Computed values

CdAg in R-3m was studied in BEEF-vdW, where its cell volume per atom equals 20.4 Å³/atom. As measured, CdAg (Pm-3m) has a volume of 18.46 Å³/atom (diffraction).
Within GGA-PBEsol, HfZrPt<sub>4</sub>Ni<sub>2</sub> in I4/mmm is found to have a cell volume per atom of 14.9 Å³/atom.
Within rMS-RPBEl, Sc<sub>4</sub>Au<sub>3</sub>In in R-3m (under an applied pressure of 4.5 GPa) is found to have a cell volume per atom of 19.5 Å³/atom.
InGaAl2N4 in Amm2 was studied in DFT-LDA, where its cell volume per atom equals 11.5 Å³/atom.
Within r²SCAN, Bi<sub>2</sub>Pd in I4/mmm is found to have a cell volume per atom of 25.2 Å³/atom. Measurements on it find a volume of 24.46 Å³/atom (diffraction).
YCu<sub>3</sub>AgZn<sub>2</sub> in Fmm2 was studied in r²SCAN, where its cell volume per atom equals 15.4 Å³/atom.
Within rMS-RPBEl, HfGa2 in P6/mmm is found to have a cell volume per atom of 17.3 Å³/atom. As measured, HfGa2 (I41/amd) has a volume of 17.36 Å³/atom (diffraction).
Within HSEsol, Sn5Ge4C3 in Cm is found to have a cell volume per atom of 20.1 Å³/atom.
Within GGA-PBEsol, CaBi2ZrO6 in R-3 is found to have a cell volume per atom of 15.1 Å³/atom.
GaAlSb<sub>2</sub> in P2<sub>1</sub>/m was studied in GGA-PBEsol, where its cell volume per atom equals 29.2 Å³/atom.
AlCl3 in R-3 (at 6 GPa) was studied in CHGNet 0.3.0+D3(BJ) (machine-learned potential), where its cell volume per atom equals 18.6 Å³/atom. Experiment gives AlCl3 (C2/m) at ambient pressure a volume of 22.09 Å³/atom (diffraction).
Within r²SCAN-L, TlInCd<sub>2</sub>F<sub>4</sub>Cl<sub>2</sub> in I4mm (under an applied pressure of 2 GPa) is found to have a cell volume per atom of 20.4 Å³/atom.
Within r²SCAN+D3(BJ), LiHg<sub>2</sub>AlSe<sub>4</sub> in I-4 is found to have a cell volume per atom of 25.5 Å³/atom.
delafossite copper aluminum dioxide in R-3m (biaxially strained by +1% in the (10-10) plane) was studied in r²SCAN-L, where its cell volume per atom equals 10.1 Å³/atom. Experimentally, unstrained CuAlO2 (R-3m) has a volume of 10.04 Å³/atom (diffraction).
BaAu<sub>2</sub>In<sub>2</sub> in I4/mmm was studied in r²SCAN, where its cell volume per atom equals 26.2 Å³/atom. In the lab, BaAu2In2 (Pnma) shows a volume of 25.51 Å³/atom (293 K, diffraction).
Within GGA-PBEsol, Ca<sub>2</sub>ZnO<sub>3</sub> in Immm is found to have a cell volume per atom of 12.2 Å³/atom.